Simulation summary

When the Mg$_3$NiRh$_2$(010) surface (Cmmm) is calculated with r2SCAN, the work function Φ is 4.22 eV.
We ran r2SCAN on AcHf$_2$N$_3$ (P6$_3$/mmc) and found that its mass density is 12.34 g/cm3, its ΔE vs. competing phases is 59 meV per atom, its cohesive energy is 6.76 eV/atom and its density of states at the Fermi energy is 0.21 per eV per atom.
When GaCrTeO6 (P42nm) is calculated with r2SCAN+rVV10 (remark: or more), the maximum eigenvalue of the hole effective-mass tensor is 50 mₑ.
When the Fe$_4$CoAl$_2$(0001) surface (R3m) is calculated with r2SCAN, the surface energy per unit area is 2.31 J/m^2.
When Sr$_4$PtO$_6$ (R-3c) is calculated with r2SCAN, Reuss's bound at 300 K, the r2SCAN-calculated K$_{Reuss}$ at room temperature is 98.8 GPa.
We ran r2SCAN on the Zn$_{16}$Si$_{16}$Sb$_{31}$N(10-1) surface (C2) and found that its surface energy per unit area is 0.66 J/m^2.
When HfGaGe (Cmcm) is calculated with r2SCAN, the cell volume per atom is 17.6 A^3/atom.
When Si on B's site in Na2Y2B2TeO10 (P21/c) is calculated with the study of a defect in HSE06 (on r2SCAN's structures), the HSE06 defect acceptor level above the VBM is 3.06 eV, the distance of the deepest charge transition level from the closer band edge, calculated with HSE06 is 1.97 eV and the E$_C$ − E$_D$ of the dopant (HSE06) is 1.97 eV.
When the Hf$_5$FeSb$_2$(100) surface (I4/mcm) is calculated with the study of adsorption in BEEF-vdW (on RPBE's structures), the σ$_{BEEF}$-vdW(ΔE$_{ads}$(O)) is 0.33 eV.
We ran r2SCAN on Mn$_6$Fe$_7$ (Cm) and found that its cell volume per atom is 12.6 A^3/atom.
In experiments on LiGaSi2O6 (C2/c), the volume is 10.21 Å³/atom (diffraction). We ran r2SCAN on LiGaSi$_2$O$_6$ clinopyroxene (C2/c) and found that its cell volume per atom is 10.2 A^3/atom.
We ran r2SCAN+rVV10 on the Th$_5$RuSb$_3$(10-10) surface (P6$_3$/mcm) and found that its work function Φ is 3.77 eV.
When Li4GaF7 (P-1) is calculated with r2SCAN+rVV10, the cell volume per atom is 9.9 A^3/atom.
We ran HSE06+D3 on Bi$_4$As$_2$Te$_3$ (P-3m1) and found that its cell volume per atom is 29.0 A^3/atom.
We ran r2SCAN+rVV10 on ZnAlSiSb$_3$ (Cm) and found that its net spin moment is 0.00 μB per atom.
We ran r2SCAN on Sr$_2$CuSn$_3$ (Fmmm) and found that its modulus of elasticity in shear is 29 GPa and its elastic modulus (E) is 72 GPa.
When the TiTaC(31-1) surface (C2/m) is calculated with r2SCAN, the surface energy per unit area is 2.37 J/m^2.
We ran HSE06 on Li$_3$LaSb$_2$ (P-3m1) and found that its calculated minimum vertical gap between the valence and conduction bands is 1.15 eV and its calculated energy gap including spin-orbit interaction is 0.26 eV.
When interstitial N in BiSb7Te12 (C2/m) is calculated with r2SCAN+rVV10, against HSE06's band edges, the min(E$_T$ − E$_V$, E$_C$ − E$_T$) for the deepest defect level is 0.12 eV.
We ran r2SCAN on Th$_3$Co$_2$Si$_3$ (Cmcm) and found that its modulus of elasticity in shear is 44 GPa and its elastic modulus (E) is 118 GPa.
When the (110) surface of BaCd2O3 (Pmmn) is calculated with r2SCAN, the surface energy per unit area is 0.80 J/m^2.
We ran r2SCAN+rVV10 on aluminum in an interstitial position in ordered CdTe$_{0.5}$Se$_{0.5}$ (P-4m2) and found that its binding energy of an extra aluminum atom to the host lattice is -2.74 eV, its single-Al insertion potential is -0.91 V, its change in cell volume induced by one extra aluminum atom is 24.9 Å^3 and its net cell magnetic moment change ΔM for one added Al atom is 0.00 μB.
When zinc in an interstitial position in dehydroxylated pyrophyllite (Al$_2$Si$_4$O$_{11}$) (P-1) is calculated with the study of a defect (r2SCAN+rVV10, against HSE06's band edges), the ΔE$_f$ of the defect at midgap under optimal growth conditions for its formation is 2.54 eV and the ΔE$_f$ of the interstitial (E$_F$ at mid-gap, μ of the pure element) is 2.54 eV.
We ran r2SCAN on the AgCdGaTe$_3$(100) surface (C222$_1$) and found that its surface energy per unit area is 0.32 J/m^2.
We ran r2SCAN on LuCo$_4$In (F-43m) and found that its mass density is 10.13 g/cm3, its ΔE vs. competing phases is 39 meV per atom, its cohesive energy is 4.42 eV/atom and its density of states at the Fermi energy is 1.15 per eV per atom.
When the CeThCN(110) surface (P4/mmm) is calculated with the study of adsorption in HSE06 (starting from r2SCAN's structures), the O adsorption energy (HSE06) is -1.291 eV.
We ran r2SCAN on KPrSiSe$_4$ (P2$_1$) and found that its ΔE$_f$ is -1.46 eV/atom.
When oxygen in an interstitial position in MgHg$_2$Te$_3$ (Cc) is calculated with r2SCAN+rVV10, the binding energy of an extra oxygen atom to the host lattice is 1.50 eV, the change in cell volume induced by one extra oxygen atom is 1.5 Å^3 and the net cell magnetic moment change ΔM for one added O atom is 0.00 μB.
When the La$_3$AlTe$_6$(021) surface (Cmc2$_1$) is calculated with r2SCAN+rVV10, the surface energy per unit area is 0.51 J/m^2.
When Gd(SO4)F (P21/c) is calculated with r2SCAN (remark: the magnetic order is undecided), the net spin moment is 0.00 μB per atom.
When Sc$_3$Se (Cmcm) is calculated with r2SCAN+rVV10, the mass density is 4.21 g/cm3, the ΔE vs. competing phases is 18 meV per atom, the cohesive energy is 4.75 eV/atom and the density of states at the Fermi energy is 0.60 per eV per atom.
We ran r2SCAN on LuTa44B90 (C2/m) (no spin) and found that its cell volume per atom is 9.1 A^3/atom.